First-principles data

With r2SCAN+D3(BJ), we obtain for C6N6Te3 in P2_1/m (lattice fixed to that of C6N6Se3) a hole mass (harmonic mean over directions) of 0.490 m_e.

With BLYP, we obtain for Sc3In2N5 in Immm a hole mass (harmonic mean over directions) of 0.560 m_e.

With rVV10, we obtain for C4H5N3O5 in P-1 (at 1 GPa) (remark: doubtful) a hole mass (harmonic mean over directions) of 3.180 m_e.

With r2SCAN meta-GGA, we obtain for CsPbBr3 in P4/mbm (-2% uniaxial strain along [001]) a hole mass (harmonic mean over directions) of 0.221 m_e, an energy relative to the unstrained cell of 2.349 meV/atom and a uniaxial stress, positive in tension of -0.912 GPa. In the lab, unstrained CsPbBr3 (Pnma) shows a hole mass of 0.26 m_e (angle-resolved photoelectron spectroscopy).

With HLE16, we obtain for ZnCdRb2F6 in Fm-3m (remark: doubtful) a hole mass (harmonic mean over directions) of 1.410 m_e.

Calculations on ScOF (scandium oxyfluoride) in Pmmn with TASK (remark: doubtful) yield a hole mass (harmonic mean over directions) of 1.333 m_e.

Calculations on Se2Te in C2 with M06-SX (remark: doubtful) yield a hole mass (harmonic mean over directions) of 0.326 m_e.

Calculations on NaYSSe in R3m with optB88-vdW yield a hole mass (harmonic mean over directions) of 0.535 m_e.

With GLLB-SC, we obtain for beta-CuCNS in P6_3mc (-2.4% [1-100] uniaxial strain) a hole mass (harmonic mean over directions) of 0.791 m_e.

Calculations on Ag2Bi2O2SSe in P4mm with rev-vdW-DF2 yield a hole mass (harmonic mean over directions) of 0.432 m_e, a shear modulus (Hill average) of 34.77 GPa, a Young's modulus (Hill average) of 91.26 GPa, an elastic constant C11 of 138.7 GPa and an elastic constant C12 of 76.02 GPa.

With r2SCAN+rVV10, we obtain for BN (boron nitride) in P-6m2 (+3% strain along [1-100], no Poisson relaxation) (remark: doubtful) a hole mass (harmonic mean over directions) of 1.303 m_e.

Calculations on InAl2Sb3 in Imm2 with r2SCAN meta-GGA yield a hole mass (harmonic mean over directions) of 0.175 m_e.

Calculations on Ba2BiTaO6 in R-3 (-1.6% uniaxial strain along [11-20]) with r2SCAN meta-GGA (remark: doubtful: the cells may differ in a second way, such as a distortion that only some of them made, so their differences needn't come from the stated change) yield a hole mass (harmonic mean over directions) of 0.416 m_e.

With r2SCAN+rVV10+SOC, we obtain for Cd2PbSnBr4I4 in P-1 ((100) plane strained biaxially by +2.25%, remaining dimensions unchanged) a hole mass (harmonic mean over directions) of 1.258 m_e.

With r2SCAN meta-GGA, we obtain for Pb2HfCaO6 in P4mm (remark: doubtful) a hole mass (harmonic mean over directions) of 1.714 m_e.

Calculations on Ag3Na2KO6 in C2/m with r2SCAN meta-GGA yield a hole mass (harmonic mean over directions) of 1.777 m_e.

Calculations on RbN3 (rubidium azide) in R-3m with DFT (PBEsol) (remark: doubtful) yield a hole mass (harmonic mean over directions) of 2.164 m_e.

With rVV10, we obtain for AlGaB2P4 in P3m1 a hole mass (harmonic mean over directions) of 0.375 m_e.

Calculations on cubic spinel zinc gallate (+1.6% [001] uniaxial strain) with r2SCAN meta-GGA (remark: doubtful) yield a hole mass (harmonic mean over directions) of 1.595 m_e.

Calculations on Bi2O2Se (bismuth oxyselenide) in I4/mmm (-0.75% [100] uniaxial strain) with r2SCAN meta-GGA yield a hole mass (harmonic mean over directions) of 0.508 m_e, an energy relative to the unstrained cell of 0.405 meV/atom and a uniaxial stress, positive in tension of -0.947 GPa. Measurements on unstrained Bi2O2Se (I4/mmm) find a hole mass of 0.3 m_e (single crystal, transverse, ARPES).

Calculations on Zr2SnS6 in P-3m1 (-3.6% biaxial strain in the (0001) plane) with AK13 yield a hole mass (harmonic mean over directions) of 0.506 m_e.

With DFT (PBEsol), we obtain for Cs2Te3 in Cmc21 (+2% uniaxial strain along [100], other dimensions held) a hole mass (harmonic mean over directions) of 0.744 m_e, an energy relative to the unstrained cell of 1.487 meV/atom and a uniaxial stress, positive in tension of 0.546 GPa.

With DFT-LDA, we obtain for AlGaZnS4 in I-4 (pressure: 0.5 GPa) a hole mass (harmonic mean over directions) of 0.463 m_e.

Calculations on Ac2SiI2 in P-3m1 with DFT-LDA (remark: doubtful: the gap is so narrow that the bands may be inverted) yield a hole mass (harmonic mean over directions) of 0.357 m_e.

Calculations on MoSbF6 in R-3 with mBJ yield a hole mass (harmonic mean over directions) of 3.089 m_e and a largest spin moment on one atom of 2.673 μB.

With r2SCAN meta-GGA, we obtain for CdCs2Te2 in Ibam (remark: doubtful) a hole mass (harmonic mean over directions) of 1.346 m_e.

Calculations on BSe in R-3m with r2SCAN+D4 yield a hole mass (harmonic mean over directions) of 0.561 m_e.

Calculations on CaAg2SiS4 in Pmn2_1 with DFT (PBEsol) yield a hole mass (harmonic mean over directions) of 1.651 m_e.

With DFT-LDA, we obtain for Ga5InAsP5 in P3m1 a hole mass (harmonic mean over directions) of 0.216 m_e.

With DFT (PBEsol), we obtain for Ca2BiTaO6 in Amm2 a hole mass (harmonic mean over directions) of 1.569 m_e.

With DFT-LDA, we obtain for As2SSe2 in C2/m (pressure: 0.5 GPa) a hole mass (harmonic mean over directions) of 0.432 m_e.

Calculations on C6H2F2N2O in P212121 with r2SCAN+rVV10 (remark: doubtful) yield a hole mass (harmonic mean over directions) of 7.528 m_e.